Within LDA, the point defect Ga_Al in AlBNP (No. 156) (1 in 9) (remark: doubtful: it includes the strain energy of another functional's geometry) is found to have a substitution energy of 1.62 eV. Within r²SCAN, thortveitite-type magnesium diarsenate(1 1 0) (5.1 Å film) is found to have a mean distance to the nearest neighbour of 1.746 Å, a distance between the film's outermost nuclei of 4.219 Å and a shortest distance between two atoms of 1.674 Å. Within GGA-PBE, the (11-20) surface of CoZnTe2 (R3m) (6.2 Å film) is found to have a density of states within about 0.2 eV of the Fermi level of 0.816 states/eV per atom, a spin polarisation near the Fermi level of -0.31 % and a largest spin moment on one atom of 1.592 μB. Within r²SCAN, Ag3Ga (R-3m) is found to have a density of states within about 0.4 eV of the Fermi level of 0.310 states/eV per atom. AlCoNi (No. 156) was studied in MACE-MPA-0 (machine-learned potential), where its formation energy equals -0.16 eV/atom. The (010) surface of ZrTiO4 (P21/m) (5.8 Å film) was studied in GGA-PBEsol, where its electron affinity equals 3.50 eV. Within SCAN, AlAs₃BGa(112̄0) (No. 156) (9.6 Å film) is found to have an electron affinity of 4.36 eV. Within GGA-PBEsol, MgGdGa (P-62m) is found to have a density of states within about 0.4 eV of the Fermi level of 0.636 states/eV per atom, a spin polarisation near the Fermi level of -36.38 % and a largest spin moment on one atom of 6.971 μB. Within GGA-PBE, Cd₂SSe(112̄0) (No. 160) (6.4 Å film) is found to have an ionization energy of 5.77 eV. Within GGA-PBEsol, Al substituting for Zn (site 1 of 2) in Zn2HfSnO6 (R3) (1 in 8) is found to have a lattice constant a of 5.267 Å, a lattice constant c of 14.18 Å, a mean distance from the doped site to its 3 nearest neighbours of 1.887 Å and a change in volume per atom of -0.214 %. The neutral point defect Vac_Mg in rock-salt magnesium monoxide (54-atom cell) was studied in GGA-PBE, where its theoretical widest gap near the Fermi level equals 4.490 eV and its theoretical gap between filled and empty levels equals 0.000 eV. Experiment gives undoped MgO (rock salt, Fm-3m) a band gap of 7.83 eV. A (1 1 0) slab of disodium tetrasulfide (NaS₂) (No. 122) (3.4 Å film) was studied in PBE+D3 (remark: doubtful: it includes the strain energy of another functional's geometry), where its surface energy equals 0.37 J/m2. NbO₅Ta (No. 10) was studied in GGA-PBE, where its formation energy equals -2.73 eV/atom. A neutral Ga interstitial in Ga2SbAs (Pmm2) (24-atom cell, from the pure elements) was studied in GGA-PBEsol (remark: doubtful: it includes the strain energy of another functional's geometry), where its formation energy equals 1.20 eV. Within MACE-MPA-0 (machine-learned potential), CeTiS2 (R-3m) is found to have a volume of 18.7 Å³/atom. The (110) surface of L10 NiZn (P4/mmm) (7.7 Å film) was studied in GGA-PBE, where its work function equals 4.48 eV. Mg₂N₄SiSn(1 0 0) (No. 82) (11.8 Å film) was studied in GGA-PBE, where its ionization energy equals 4.98 eV. Within PBEsol+D3(BJ), CdO₂Zn(1 0 0) (No. 31) (6.8 Å film) is found to have an electron affinity of 4.73 eV. Within LDA, corundum-type gallium sesquioxide(0001) (11.2 Å film) is found to have a theoretical band gap of 2.80 eV. As measured, bulk Ga2O3 (α, corundum, R-3c) has a band gap of 5.1 eV. Within GGA-PBE, Al₂AsSb (No. 160) is found to have a lattice constant a of 4.231 Å and a lattice constant c of 20.76 Å. Within GLLB-SC, Cd₅HgS₃Te₃ (No. 6) is found to have a theoretical widest gap near the Fermi level of 0.642 eV and a theoretical gap between filled and empty levels of 0.642 eV. The point defect In_Si in beta-trisilicon tetranitride (1 in 12) was studied in GGA-PBE (remark: doubtful: it includes the strain energy of another functional's geometry), where its substitution energy equals 5.80 eV. Within r²SCAN, CsCl-type AgLi (Pm-3m) is found to have a theoretical band gap of 0.00 eV. Cu3Au-type InPt₃ was studied in GGA-PBEsol, where its lattice constant a equals 3.988 Å. As measured, InPt3 (Pm-3m) has a = 3.992 Å (L1_2). Within r²SCAN, Al2In2Sb3N (Cmm2) is found to have a mean distance from Al to its nearest neighbour of 1.921 Å. Within vdW-DF-cx, 9R elemental lithium(112̄0) (7.7 Å film) is found to have a work function of 2.25 eV. Measurements on Li (phase not stated) find a work function of 2.9 eV (polycrystal, not well substantiated, field emission). Within GGA-PBEsol, Mg₂SSe(112̄0) (No. 166) (7.5 Å film) is found to have a surface energy of 0.83 J/m2. Within PBE0@PBE, a sheet of alpha-PbO (P4/nmm) (1 layer) is found to have an electron affinity of 1.50 eV. CdMn₂Si (No. 123) was studied in GGA-PBEsol, where its lowest optical phonon at the zone centre (negative if imaginary) equals 114.6 cm⁻¹. Within SevenNet-l3i5 (machine-learned potential), the neutral point defect Vac_Si (site 3 of 3) in Ge₇Si₃ (No. 8) (30-atom cell, Si-rich) is found to have a formation energy of 1.86 eV. Within GGA-PBEsol, chalcopyrite zinc tin diphosphide(1 1 0) (No. 122) (7.9 Å film) is found to have a surface energy of 0.79 J/m2. 3R-copper indium oxide(112̄0) (10.1 Å film) was studied in PBE+D3 (remark: doubtful: it includes the strain energy of another functional's geometry), where its surface energy equals 1.09 J/m2.